## tetragonal Ca2Pd3AuSi4 (space group P-4m2), neutral palladium vacancy defect (site 1 of 3), 40-atom supercell
r2SCAN meta-GGA results
DOS near E_F (about ±0.4 eV): 0.439 states/eV per atom

## (110) tetragonal MnFe2PtNi2 surface (space group P4mm), d_slab = 7.4 Å
N12 results
remark: not the ground state
work function: 4.38 eV

## monoclinic La2Cu2Ga (space group C2/m), neutral lanthanum vacancy defect, 35-atom supercell
EV93 results
DOS near E_F (about ±0.4 eV): 0.798 states/eV per atom

## (110) monoclinic Tl2ReCl2Br4 surface (space group C2/m), d_slab = 23.0 Å
r2SCAN meta-GGA results
remark: not the ground state
highest spin magnetic moment among all atomic sites: 2.038 μ_B

## Pd7Ag2 (space group P-31m), (10-10) surface, 8.3 Å film
HSE06 hybrid DFT results
remark: doubtful: it includes the strain energy of another functional's geometry
γ_surf: 1.37 J m-2

## Ag4CuIn (space group P4/mmm)
r2SCAN meta-GGA results
DOS near E_F (about ±0.4 eV): 0.285 states/eV per atom

## ZnPS3, ultrathin sheet
DFT-LDA results
electron affinity (EA): 3.64 eV

## tetragonal Cs2SeF2Cl4 (space group I4/mmm), antimony atom occupying a selenium lattice site, on 1 of 4 sublattice sites
DD-PBE0 results
computed E_gap (HOMO-LUMO): 2.614 eV
total magnetic moment per cell: 1 μ_B
highest spin magnetic moment among all atomic sites: 0.304 μ_B

## scheelite-type calcium molybdate (space group I4_1/a), zinc atom occupying a molybdenum lattice site, on 1 of 4 sublattice sites
r2SCAN meta-GGA results
computed widest gap in the density of states around E_F: 1.907 eV
computed E_gap (HOMO-LUMO): 1.403 eV
measured: undoped CaMoO4 (tetragonal scheelite, I41/a): band gap = 3.79 eV (powder, UV-vis diffuse reflectance)

## rhombohedral Sr2Ca2Zn3 (space group R-3m), neutral calcium self-interstitial, 28-atom supercell, elemental reference states
PET-OMAD-S (machine-learned potential) results
ΔE_f: 0.52 eV

## (101) tetragonal Ir5InAl4 surface (space group P4/mmm), d_slab = 8.8 Å
optPBE-vdW results
remark: doubtful: it includes the strain energy of another functional's geometry
γ_surf: 2.47 J m-2

## ScBi2InO6 (space group R3), Pb substituting for Bi (site 2 of 2), 1 in 8
DFT-LDA results
total magnetic moment per cell: 1 μ_B
highest spin magnetic moment among all atomic sites: 0.281 μ_B

## monoclinic NbTi5O12 (space group C2/m), neutral hydrogen at an interstitial site, 36-atom supercell, elemental reference states
HSE06 hybrid DFT results
remark: doubtful: it includes the strain energy of another functional's geometry
ΔE_f: 0.86 eV

## MgY4Ag5 (space group P4/mmm), neutral Ag vacancy (site 3 of 3), 40-atom cell
DFT (PBEsol) results
DOS near E_F (about ±0.4 eV): 0.782 states/eV per atom

## (001) orthorhombic Ag2In surface (space group Cmcm), d_slab = 9.6 Å
HSE06 hybrid DFT results
computed band gap: 0.00 eV

## Mo2P3As (space group Cm), (010) surface, 7.9 Å film
r2SCAN meta-GGA results
average distance from each atom to its closest neighbor: 2.307 Å
geometric slab thickness excluding atomic radii: 6.510 Å
minimum nearest-neighbour distance: 2.188 Å

## hexagonal NiWP2 (space group P6_3/mmc)
PBEsol+DMFT results
largest long-lived d-shell local moment in the paramagnetic state: 0.030 μ_B
max. instantaneous d moment: 0.997 μ_B
mass enhancement factor: 1.084

## (110) L21 ScAu2Al surface, d_slab = 6.9 Å
MS-B86bl results
computed band gap: 0.00 eV
measured: bulk ScAu2Al (Fm-3m): band gap = 0 eV (a metal, no gap)

## rhombohedral Ca4Ni (space group R-3m), cobalt atom occupying a nickel lattice site, on 1 of 7 sublattice sites
BEEF-vdW results
remark: doubtful: it includes the strain energy of another functional's geometry
substitution energy: 0.99 eV

## (110) orthorhombic NbPt2 surface (space group Immm), d_slab = 11.4 Å
r²SCAN+SOC results
remark: doubtful: it includes the strain energy of another functional's geometry
γ_surf: 2.02 J m-2

## cubic Ca3SbBr3 (space group Pm-3m)
TPSS results
computed widest gap in the density of states around E_F: 1.736 eV
computed E_gap (HOMO-LUMO): 1.736 eV

## rhombohedral Mg3CdZn3O7 (space group R3m)
r2SCAN meta-GGA results
a-axis lattice constant: 3.258 Å
unit cell dimension c: 56.60 Å

## UN2 (space group Fm-3m), (111) surface, 12.1 Å film
rSCAN results
ionization potential: 5.69 eV

## orthorhombic In3P2As (space group Pmm2)
PET-OMat-S (machine-learned potential) results
E_form: -0.23 eV/atom

## (100) tetragonal Sc5SiSe4 surface (space group I4/m), d_slab = 17.1 Å
HSEsol results
work function: 2.93 eV

## (010) orthorhombic Mg3S2Se surface (space group Immm), d_slab = 13.2 Å
TASK results
electron affinity (EA): 0.85 eV

## Zr4SnPN2 (space group P-6m2), (11-20) surface, 8.3 Å film
HSE12s results
computed band gap: 0.00 eV

## trigonal HfNi2As2 (space group P-3m1), neutral hafnium vacancy defect, 30-atom supercell, elemental reference states
OFR2 results
remark: doubtful: it includes the strain energy of another functional's geometry
ΔE_f: 3.06 eV

## hexagonal CaAuSb (space group P6_3mc)
r2SCAN meta-GGA results
DOS near E_F (about ±0.2 eV): 0.053 states/eV per atom

## orthorhombic Zr5In3 (space group Fmmm)
HSE12 results
computed band gap: 0.00 eV

## Sc2VIr5B2 (space group P4/mbm), Ru substituting for Ir (4-fold site), 1 in 20
TM results
remark: doubtful
total magnetic moment per cell: 5.26 μ_B

## MoPt3 (space group P63/mmc)
r2SCAN meta-GGA results
mass density: 18.50 g/cm³
average distance from each atom to its closest neighbor: 2.709 Å
a-axis lattice constant: 5.530 Å
unit cell dimension c: 4.618 Å
avg. distance from Pt to its 12 NNs: 2.790 Å